- Al₂Rh₃Fe (space group P4/mmm), -0.8% biaxial strain in the (001) plane: rSCAN density of states within about 0.2 eV of the Fermi level 0.361 states/eV per atom, spin polarisation near the Fermi level -37.39 %, largest spin moment on one atom 3.510 μB
- InCoFeHf (space group F-43m): DFT (LDA) density of states within about 0.2 eV of the Fermi level 0.304 states/eV per atom, mean Fermi velocity 2.392 10⁵ m/s
- IrCo₂TiSi₅ (space group P3m1), +0.5% biaxial strain in the (0001) plane: DFT (LDA) density of states within about 0.2 eV of the Fermi level 0.546 states/eV per atom
- Cu₄AgDy (space group F-43m), -2% biaxial strain in the (111) plane: DFT (PBEsol) (remark: doubtful) density of states within about 0.2 eV of the Fermi level 1.411 states/eV per atom, spin polarisation near the Fermi level -63.79 %
- NbTaPbBaO₆ (space group F-43m): rSCAN density of states within about 0.2 eV of the Fermi level 0.329 states/eV per atom
- NiRuMoW (space group Pmm2), +0.8% uniaxial strain along [010]: DFT (r2SCAN) density of states within about 0.2 eV of the Fermi level 0.929 states/eV per atom, mean Fermi velocity 3.575 10⁵ m/s, energy relative to the unstrained cell 0.950 meV/atom, uniaxial stress, positive in tension 2.837 GPa
- Ni₂TeSe₆ (space group P-31m): DFT (PBEsol) density of states within about 0.2 eV of the Fermi level 0.523 states/eV per atom, shear modulus (Hill average) 25.42 GPa, Young's modulus (Hill average) 68.24 GPa, elastic constant C11 127.2 GPa, elastic constant C12 51.55 GPa, elastic constant C13 58.23 GPa
- Al₄ZrNb (space group F-43m): MGGAC density of states within about 0.2 eV of the Fermi level 0.372 states/eV per atom
- InCuCoCr (space group P4/nmm): r2SCAN-L density of states within about 0.2 eV of the Fermi level 0.744 states/eV per atom, spin polarisation near the Fermi level 36.69 %, largest spin moment on one atom 2.790 μB
- WZr₈ (space group I4/mmm): hybrid DFT (HSE06) density of states within about 0.2 eV of the Fermi level 1.289 states/eV per atom
- IrBaSiO₆ (space group P312), +6.75% shear strain between [0001] and [11-20]: DFT (LDA) density of states within about 0.2 eV of the Fermi level 0.761 states/eV per atom, spin polarisation near the Fermi level 13.91 %, largest spin moment on one atom 0.333 μB
- AlFe₃ (space group I4/mmm), spins ferromagnetic: OFR2 density of states within about 0.2 eV of the Fermi level 0.824 states/eV per atom, spin polarisation near the Fermi level -51.90 %, largest spin moment on one atom 2.346 μB; vs lab value: AlFe3 (bcc, CsCl superlattice): ordered moment 2.14 μB (for Fe, Fe II site)
- Nb₅Te₄ (space group I4/m), +0.5% biaxial strain in the (001) plane: DFT (r2SCAN) density of states within about 0.2 eV of the Fermi level 0.561 states/eV per atom, energy relative to the unstrained cell 0.450 meV/atom, mean in-plane stress, positive in tension 0.839 GPa
- NbW₂ZrC₄ (space group C2/m): LAK density of states within about 0.2 eV of the Fermi level 0.237 states/eV per atom
- AlFe (space group Pm-3m): rev-vdW-DF2 density of states within about 0.2 eV of the Fermi level 1.140 states/eV per atom, mean Fermi velocity 3.109 10⁵ m/s, spin polarisation near the Fermi level -69.44 %, largest spin moment on one atom 0.654 μB; vs lab value: ordered moment 0 μB (for Fe)
- AgInSe2 (space group R-3m), on the lattice of AgBiSe2: DFT (PBEsol) density of states within about 0.2 eV of the Fermi level 0.377 states/eV per atom, mean Fermi velocity 4.351 10⁵ m/s